[PBE] YNbO4 (yttrium niobium oxide) in P21, (001)-oriented surface, 15.8 Å thick film: ionization potential = 3.5 eV
[PBE] ordered Na0.5Li0.5TaO3 in R3, Na_{Li}^0 center, 40-atom host supercell, chemical potentials taken from the elemental phases: defect formation energy = 0.3 eV
[PBE] rhombohedral Al4C3 in R-3m, neutral Cu interstitial, 28-atom cell, C-rich: defect formation energy = 3.1 eV
[PBEsol] InGaAl4B2P8 in Pm (remark: doubtful: it includes the strain energy of another functional's geometry): energy of formation = -0.3 eV per atom
[PBEsol] SnSiGe4N8 in Pm: density = 5.180 g/cm³, mean distance to the nearest neighbour = 1.824 Å, lattice constant a = 7.977 Å, lattice constant b = 3.106 Å, lattice constant c = 8.101 Å, β of the conventional cell = 118.7 °
[PBE+D3(BJ)] Hf5S8Se2 in P-3m1, As substituting for Se, 1 in 6: lattice constant a = 3.619 Å, lattice constant c = 28.89 Å, mean distance from the doped site to its 3 nearest neighbours = 2.679 Å, change in volume per atom = -0.993 %
[vdW-DF2] CuCrS2 in R3m, (11-20) surface, 3.5 Å film (remark: doubtful: it includes the strain energy of another functional's geometry): surface energy = 0.5 J/m²
[PBEsol] InGa2P2Bi in P3m1, Ga_{i}^0 center, 24-atom host supercell, chemical potentials taken from the elemental phases: defect formation energy = 1.4 eV
[PBE] ordered AlP0.5As0.5 in P3m1, (11-20)-oriented surface, 11.8 Å thick film (remark: doubtful: it includes the strain energy of another functional's geometry): surface energy = 0.7 J/m²
[PBE] SnGe in F-43m: energy of formation = 0.0 eV per atom
[PBE] ordered GaAlSe1.5S1.5 in Cm: hole mass (harmonic mean over directions) = 0.829 m_e
[RPBE] ordered In0.5Ga1.5NAs in Pm (remark: doubtful: it includes the strain energy of another functional's geometry): energy of mixing from In2NAs and Ga2NAs in the Pmc21 structure = 45.78 meV/atom
[RPBE] ordered CuIn0.5Ga0.5O2 in P-3m1, Hg_{Ga} center, on 1 of 4 sublattice sites (remark: doubtful: it includes the strain energy of another functional's geometry): substitution energy = 3.4 eV
[PBE] Be-Mn-Ru compound Be4MnRu in P63mc, Va_{Ru}^0 center, supercell size: 36 atoms: density of states within about 0.4 eV of the Fermi level = 0.385 states/eV per atom, spin polarisation near the Fermi level = 26.30 %, net spin moment of the cell = 16.71 μB, largest spin moment on one atom = 2.893 μB
[SCAN] ordered Ge0.25Si0.75 in P1, H_{i}^0 center, supercell size: 24 atoms: computed widest gap near the Fermi level = 0.595 eV, computed gap between filled and empty levels = 0.000 eV
[PBE] Sc6AlIn3N10 in Pm (remark: doubtful: it includes the strain energy of another functional's geometry): energy of formation = -1.3 eV per atom
[PBE] CuAlCr4S8 (copper aluminum chromium sulfide) in I-4m2, Sb_{S} center (next to 3 Cr and 1 Cu), on 1 of 16 sublattice sites: lattice constant a = 7.101 Å, lattice constant c = 9.983 Å, mean distance from the doped site to its 4 nearest neighbours = 2.595 Å, change in volume per atom = 1.784 %
[LAK] Ti5RuAl10 in P4mm: density of states within about 0.4 eV of the Fermi level = 0.470 states/eV per atom
[HSE06@PBE] ZrGeO4 in Cmmm, (010)-oriented surface, 16.7 Å thick film: computed smallest direct gap = 2.887 eV
[r²SCAN] CdHgZnTe3 (cadmium mercury zinc telluride) in Imm2, (100)-oriented surface, 4.5 Å thick film: computed smallest direct gap = 1.857 eV
[WC] B1 BaS: mean electron mass = 0.43 electron masses
[r²SCAN] ordered Sn0.5Si0.5O2 in P-421m, (100)-oriented surface, 9.1 Å thick film: ionization potential = 7.8 eV
[PBE] rock-salt PbSe in Fm-3m, Bi substituting for Pb, 1 in 16: lattice constant a = 6.203 Å, mean distance from the doped site to its 6 nearest neighbours = 3.033 Å, change in volume per atom = -0.259 %
[PBE+D3(BJ)] ordered In0.5Ga0.5Se in R3m, two-dimensional structure, 1 layer thick: energy of formation = -0.4 eV per atom
[HSE06@PBE] alumotantite (AlTaO4), (010)-oriented surface, 11.3 Å thick film: computed band gap = 5.3 eV
[PBEsol+U] MgZn5S4Te2 in P3m1, N_{S} center (site 1 of 4), 25% N substitution (remark: doubtful: the moment doesn't fit the electron count, so bands are partly filled on this k-mesh): computed gap between filled and empty levels = 0.000 eV
[PBE] Ga2AlAs3 in Imm2, (010) surface, 12.1 Å film: ionization potential = 5.1 eV
[PBE] ordered In0.2Al0.8P0.6As0.4 in R3m, (11-20)-oriented surface, 4.0 Å thick film: electron affinity = 3.7 eV
[LDA] rock-salt InN, H_{i}^0 center, 32-atom host supercell, In-rich regime: defect formation energy = 0.7 eV
[PBE+rVV10L] LiNiSSe in P3m1, (11-20)-oriented surface, 5.2 Å thick film (remark: doubtful: it includes the strain energy of another functional's geometry): surface energy = 0.7 J/m²
[PBEsol] MoN (molybdenum nitride) in P63/mmc, C_{N} center, on 1 of 16 sublattice sites: density of states within about 0.4 eV of the Fermi level = 0.406 states/eV per atom
[PBE] β-Ge3N4 in P63/m: lattice constant a = 8.122 Å, lattice constant c = 3.111 Å [measured: a = 8.032 Å (powder diffraction)]